K2S3 (Cmc21): theory against experiment

Formation energy
- calculated, PET-OMAD-S (machine-learned potential): -0.84 eV/atom
- calculated, r2SCAN meta-GGA: -0.955 eV/atom
- calculated, DFT (PBE): -0.809 eV/atom
- calculated, HSEsol: -0.893 eV/atom
- calculated, HSE06 hybrid DFT: -0.86 eV/atom
- calculated, r2SCAN+rVV10: -0.972 eV/atom
- calculated, DFT (PBEsol): -0.839 eV/atom
- calculated, PET-MAD-S 1.6 (machine-learned potential): -1.004 eV/atom
- measured: -474 kJ/mol, or -0.983 eV/atom (formation enthalpy, orthorhombic)
- measured: -467.3 kJ/mol, or -0.9687 eV/atom (formation enthalpy, powder, 298.15 K, National Bureau of Standards selected value from evaluated thermochemical measurements)

Volume
- calculated, PET-OMAD-S (machine-learned potential): 26.12 Å³/atom
- calculated, HSE06 hybrid DFT: 28.03 Å³/atom
- calculated, WC: 26.23 Å³/atom
- calculated, PBE+D4: 26.8 Å³/atom
- calculated, DFT (PBE): 28.47 Å³/atom
- calculated, DFT (PBEsol): 26.09 Å³/atom
- calculated, r2SCAN+D3(BJ): 26.28 Å³/atom
- calculated, r2SCAN meta-GGA: 27.25 Å³/atom
- calculated, SevenNet-l3i5 (machine-learned potential): 28.52 Å³/atom
- calculated, r2SCAN+rVV10: 26.34 Å³/atom
- calculated, PET-OMat-S (machine-learned potential): 28.44 Å³/atom
- calculated, r2SCAN+D3(BJ)-ATM: 26.47 Å³/atom
- calculated, PET-MAD-S 1.6 (machine-learned potential): 27.24 Å³/atom
- calculated, SevenNet-l3i5+D3(BJ) (machine-learned potential): 26.24 Å³/atom
- measured: 27.08 Å³/atom (diffraction)

Density
- calculated, DFT (PBE): 2.03 g/cm³
- calculated, r2SCAN meta-GGA: 2.12 g/cm³
- calculated, HSEsol: 2.2 g/cm³
- calculated, r2SCAN+rVV10: 2.2 g/cm³
- calculated, HSE06 hybrid DFT: 2.066 g/cm³
- calculated, DFT (PBEsol): 2.219 g/cm³
- measured: 2.146 g/cm³ (X-ray density)
- measured: 2.1 g/cm³